Formula & Space group & Case & Method & Remark & Result & experiment \\
\hline
Pd4CuAu & C2/m & - & PET-OMAD-S (machine-learned potential) & without LO-TO splitting & highest zone-center phonon frequency 219 cm⁻¹ & - \\
Al5CuRh4 & P4/mmm & biaxially strained by +2.4% in the (001) plane & SOGGA11 & - & volume 13.9 Å³ per atom & - \\
GeSi2TaW2 & Amm2 & at 20 GPa & r2SCAN & - & longest distance from Ge to its first shell of neighbours 3.277 Å; change in volume -7.869 % & - \\
Fe3Se4 & C2/m & -3% uniaxial strain along [100] & PET-OMat-S (machine-learned potential) & - & volume 16.2 Å³ per atom & unstrained Fe3Se4 (C2/m): volume = 17.70 Å³/atom (diffraction) \\
NbPt6Sn & P4/mmm & - & TM & - & volume 15.8 Å³ per atom & - \\
Al5Ga3N7Sb & P3m1 & - & PET-OMat-S (machine-learned potential) & - & lowest optical phonon at the zone centre (negative if imaginary) 28.38 cm⁻¹ & - \\
Ca3Sc2O6 & I4/mmm & - & HSE06 & - & calculated band gap 4.41 eV & - \\
CuGa2NaTe4 & I-42m & - & TASK & - & mean electron effective mass 0.13 electron masses & - \\